Computed values

* KLaTi₂O₆ (P4/mmm, #123): LDA formation enthalpy -3.43 eV/atom
* LiCu₂H₆ (P321, #150): PBEsol formation enthalpy 0.13 eV/atom
* Sn₂S₃Se (P3m1, #156), -1% biaxial strain in the (0001) plane: PBE0@PBE computed minimum direct energy gap 2.470 eV
* Ca₂Mn₆AsP₄ (I4mm, #107): PBE total magnetic moment per atom 0.00 Bohr magnetons per atom
* Sn₆S₅Se (Amm2, #38), -3% biaxial strain in the (001) plane: LDA total energy per atom referenced to zero strain 19.32 meV per atom, average in-plane stress (σ_xx + σ_yy)/2 (tensile > 0) -4.440 GPa
* C40 tantalum disilicide: PBEsol mass density 9.135 g/cm³, mean nearest-neighbor separation 2.569 Å, unit-cell parameter a 4.770 Å, cell length c 6.562 Å, mean bond length between the Ta site and its 10 nearest neighbours 2.693 Å [experiment: density = 9.14 g/cm³ (given as specific gravity), a = 4.78, c = 6.564 Å (hexagonal)]
* AgNiAu₂ (Pmm2, #25), at 16 GPa: r2SCAN mean atomic volume 14.6 Å3/atom
* NbSn2S6 (P-3m1), at 2 GPa: rVV10 unit-cell parameter a 3.608 Å, cell length c 17.01 Å, mass density 4.527 g/cm³, mean nearest-neighbor separation 2.567 Å, d_min(Nb–first shell) 2.539 Å, largest Nb–ligand distance in the first coordination shell 2.539 Å
* KB₂C₆ (Amm2, #38), +0.5% uniaxial strain along [010]: PBE electronic density of states near the Fermi level (within about 0.2 eV) 0.230 states/eV per atom, uniaxial stress (tension positive) 1.554 GPa
* TiNiAl (Amm2), +3% uniaxial strain along [010]: LDA largest Ni–ligand distance in the first coordination shell 2.868 Å, mean transverse strain ε_trans -0.622 %
* Ru₂CoNi (Pmmm, #47): WC total magnetic moment per atom 0.33 Bohr magnetons per atom
* ferroelectric lithium niobate (R3c, #161): PBEsol computed minimum direct energy gap 3.500 eV [experiment: smallest direct gap = 4.12 eV (optical absorption)]